Simulation summary

ferroelectric CsH2PO4 by r²SCAN => theoretical width of the largest electronic gap close to EF 5.965 eV, theoretical E_gap (HOMO-LUMO) 5.965 eV
RbPb2PBr2 (P-6m2), Se substituting for Br, 25% Se by PBEsol => theoretical width of the largest electronic gap close to EF 0.203 eV, theoretical E_gap (HOMO-LUMO) 0.000 eV
hexagonal BN (P-6m2), V_N^{0} (site 2 of 2), 36-atom simulation cell by B3LYP => theoretical width of the largest electronic gap close to EF 3.331 eV, theoretical E_gap (HOMO-LUMO) 1.234 eV, total spin magnetic moment of the cell 1 Bohr magnetons, maximum spin magnetic moment on a single atom 0.102 Bohr magnetons; vs measured: undoped BN (P-6m2): optical gap 6.04 eV (deep-UV cryogenic micro-photoluminescence of the exciton)
wurtzite CdO, V_Cd^{0}, -1% biaxial strain in the (0001) plane, 36-atom supercell by PBEsol0 => theoretical width of the largest electronic gap close to EF 1.415 eV, theoretical E_gap (HOMO-LUMO) 1.415 eV, total spin magnetic moment of the cell 2 Bohr magnetons, maximum spin magnetic moment on a single atom 0.391 Bohr magnetons; vs measured: CdO (Fm-3m): optical gap 2.29 eV (polycrystal, direct, Burstein-shifted, electron concentration 0.9 to 1.6e20 cm-3, photocurrent quantum yield spectra)
KSbP2S7 (C2), neutral P vacancy, 33-atom cell by HSE06@PBE => theoretical width of the largest electronic gap close to EF 1.313 eV, theoretical E_gap (HOMO-LUMO) 1.064 eV, total spin magnetic moment of the cell 1 Bohr magnetons, maximum spin magnetic moment on a single atom 0.164 Bohr magnetons
orthorhombic Pb2FeNbO6 (Pmm2), N_O (next to 2 Nb), with 8.33% nitrogen by PBEsol+U (remark: not the ground state; doubtful: the moment doesn't fit the electron count, so bands are partly filled on this k-mesh) => theoretical width of the largest electronic gap close to EF 0.264 eV, theoretical E_gap (HOMO-LUMO) 0.000 eV; vs measured: undoped PbFe0.5Nb0.5O3 (perovskite, Cm): band gap 2.67 eV (ceramic)
antifluorite Rb2S by r²SCAN => theoretical width of the largest electronic gap close to EF 2.325 eV, theoretical E_gap (HOMO-LUMO) 2.325 eV
beta-Ga2Se3 (Cc), Si substituting for Ga (site 1 of 2), 25% Si by PBE+D3(BJ) => theoretical width of the largest electronic gap close to EF 0.246 eV, theoretical E_gap (HOMO-LUMO) 0.000 eV; vs measured: undoped Ga2Se3 (Cc): band gap 2.28 eV (optical absorption edge)
trigonal ordered SnS1.5Se0.5 (P3m1), S_i^{0}, 36-atom simulation cell by PBE+D3(BJ) => theoretical width of the largest electronic gap close to EF 0.317 eV, theoretical E_gap (HOMO-LUMO) 0.317 eV
rhombohedral Al3BAs4 (R3m) by r²SCAN => theoretical width of the largest electronic gap close to EF 0.658 eV, theoretical E_gap (HOMO-LUMO) 0.658 eV
alpha-cristobalite SiO2 by PBE0@PBE => theoretical width of the largest electronic gap close to EF 8.334 eV, theoretical E_gap (HOMO-LUMO) 8.334 eV; vs measured: SiO2 (α-quartz, P3121): band gap 8.9 eV
rhombohedral ZnSiO3 (R32) by PBE => theoretical width of the largest electronic gap close to EF 2.962 eV, theoretical E_gap (HOMO-LUMO) 2.962 eV